| crystal | space group | case | theory | remark | result | expt. |
|---|---|---|---|---|---|---|
| Ta₃NbRe₂ | P4/mmm | - | LDA | - | formation energy -0.3 eV per atom | - |
| BaIn4Ge2Si | P4/mmm | on the lattice of BaMg4Ge2Si | SG4 | - | density of states within about 0.2 eV of the Fermi level 0.535 states/eV per atom | - |
| Sn₃MgO₄ | Amm2 | strained +1.5% in shear between [010] and [100] | DD-RSH-CAM | - | computed band gap 1.8 eV | - |
| Ti2ZnSn | P4/mmm | - | PBEsol | - | elastic constant C13 79.67 GPa; elastic constant C33 171.2 GPa; elastic constant C44 61.75 GPa; Drude plasma energy (mean over directions) 3.817 eV; Drude plasma energy (in the basal plane) 4.080 eV; Drude plasma energy (along c) 3.226 eV | - |
| Rb₂Cu₂SSe | Amm2 | - | LDA+U | - | computed smallest direct gap 1.913 eV | - |
| Ni₃CuAl₂ | P4/mmm | - | MACE-MPA-0 (machine-learned potential) | without LO-TO splitting | highest zone-center phonon 319 cm⁻¹ | - |
| ZnFeP₂O₇ | P1 | - | SCAN | doubtful: it includes the strain energy of another functional's geometry | formation energy -2.2 eV per atom | - |
| Pt₂Cu₅Ag | I4/mmm | - | HSE06 | doubtful: the cell and its end members may not have kept one structure | energy of mixing from PtCu3 and PtAg3 in the Pm-3m structure 39.36 meV/atom | - |
| V3Mo3Al2C4 | P-3m1 | - | SOGGA | - | formation energy -0.3 eV per atom | - |
| NaGaVO₄ | I4̄ | - | r²SCAN | - | magnetic moment 0.1 μB per atom | - |
| In₅AlAs₆ | P3m1 | -2.25% strain applied along the [11̄00] axis | PET-MAD-S 1.6+D3(BJ) (machine-learned potential) | - | energy relative to the unstrained cell 3.087 meV/atom; uniaxial stress, positive in tension -1.652 GPa | - |
| SrLi2Te2 | I4/mmm | - | PET-OMAD-S (machine-learned potential) | - | shear modulus (Hill average) 13.21 GPa; Young's modulus (Hill average) 34.89 GPa; elastic constant C11 68.08 GPa; elastic constant C12 10.94 GPa; elastic constant C13 16.62 GPa; elastic constant C33 68.46 GPa | - |
| Sr3VPO8 | R3m | at 2.5 GPa | PBE0 | without LO-TO splitting | highest zone-center phonon 1064 cm⁻¹ | - |
| Ta₂V₃Co | R3̄m | - | HSE06 | - | formation energy -0.1 eV per atom | - |
| Ca2HgZnS4 | R3m | - | vdW-DF2 | - | formation energy -1.3 eV per atom | - |
| Fr2CdH4 | I4/mmm | - | PBEsol | doubtful: two programs disagree under PBEsol | lowest optical phonon at the zone centre (negative if imaginary) -58.68 cm⁻¹ | - |
| BaPd₂Si | R3̄m | - | HSE06 | - | formation energy -0.8 eV per atom | - |
| FrK₂I₂Cl | Cm | - | TM | - | electron effective mass 0.38 electron masses | - |
| VMoN | P4/nmm | - | r2SCAN+SOC | - | formation energy -0.7 eV per atom | - |
| Au₃CuAg₂ | C2/m | - | PET-MAD-S 1.6 (machine-learned potential) | without LO-TO splitting | highest zone-center phonon 174 cm⁻¹ | - |
| LiYSe₂ | I4₁/amd | - | HSE06 | - | computed band gap 2.4 eV | - |
| B3 beryllium telluride | - | - | LDA (VWN) | - | computed band gap 1.9 eV | band gap = 2.7 eV (zincblende) |
| Sn₃Ge₂SiN₈ | R3m | at p = 6 GPa | HSE06 | - | computed smallest direct gap 2.182 eV | - |
| HfZrCu | I4mm | - | AM05+SOC | - | density of states within about 0.2 eV of the Fermi level 0.554 states/eV per atom; mean Fermi velocity 3.816 10⁵ m/s | - |